First-principles data

Calculations on TiCd (P4/nmm, #129) with PBEsol+DMFT at 600 K, paramagnetic yield a mass enhancement m*/m from DFT+DMFT of 1.2, a linear specific-heat coefficient γ (DMFT, per f.u.) of 3.6 mJ/(mol K²), a largest instantaneous local magnetic moment along one axis from DMFT of 1.70 Bohr magnetons and a max. long-lived local moment mz (DMFT, PM phase) of 0.2 Bohr magnetons.
Calculations on CaAgI3 (R-3m) with r²SCAN+rVV10 yield a mean atomic volume of 36.9 A^3/atom.
Calculations on calcite-type CrBO3 with HSE06 yield a calculated lowest direct bandgap of 4.64 eV and a calculated density of 4.27 g/cc.
With r2SCAN, we obtain for C15 LuFe2 (Fd-3m, #227) a maximum local moment m_max of 2.51 Bohr magnetons, a μ_0M_s of 0.92 T, an abs((N_↑ − N_↓)/(N_↑ + N_↓)) at EF of 74 % and a ferromagnetic stabilization energy relative to the lowest competing magnetic order of 82 meV per magnetic atom. Experimentally, it has an ordered moment of 1.67 μB (for Fe, polarized neutron scattering) and a saturation moment per atom of 0.967 μB.
Calculations on NiSb2Si2O10 (P21/c, #14) with r²SCAN+U yield a heat of formation of -2.14 eV/atom.
With PBEsol, we obtain for CaNi4Zn (F-43m, #216) a heat of formation of -0.14 eV/atom.
With HSE06, we obtain for Sn2P2S6 (Cmc21, #36) a calculated lowest direct bandgap of 3.24 eV.
With a fit to the RPA's screening (on r²SCAN's bands), we obtain for K2P3 (Fddd, #70) a range-separation parameter of the model dielectric function of 1.15 Å⁻¹.
Calculations on TmIrPtSi2 (P4/nmm, #129) with PBE yield a G-modulus of 69 GPa and a Young modulus of 182 GPa.
With r2SCAN, we obtain for Rb3Ir4Te8 (P2/m) a calculated density of 7.28 g/cc, a decomposition energy ΔEd (compound minus competing phases) of 30 meV atom⁻¹, a cohesive energy per atom of 3.85 eV/atom and a total DOS at the Fermi energy of 0.35 per eV per atom.
Calculations on SrAsBr (Pnma) with PBE yield a total magnetic moment per atom of 0.00 μB/atom.
With r2SCAN, we obtain for MnGe2 (I4/mcm, #140) a calculated density of 7.29 g/cc, a decomposition energy ΔEd (compound minus competing phases) of 172 meV atom⁻¹, a cohesive energy per atom of 3.59 eV/atom and a total DOS at the Fermi energy of 0.46 per eV per atom.
Calculations on TiMo6Mn (I4/mmm, #139) with r2SCAN yield a total magnetic moment per atom of 0.18 μB/atom.
With r²SCAN+rVV10, we obtain for CrBrCl2 (C2/m, #12) a mean atomic volume of 23.6 A^3/atom.
Calculations on Na4NiO4 (P42/nmc) with r2SCAN yield a maximum local moment m_max of 1.17 Bohr magnetons, a μ_0M_s of 0.00 T and a ferromagnetic stabilization energy relative to the lowest competing magnetic order of -4 meV per magnetic atom.
With PBE, we obtain for BaVIr5P2 (P4/mmm, #123) a total magnetic moment per atom of 0.00 μB/atom.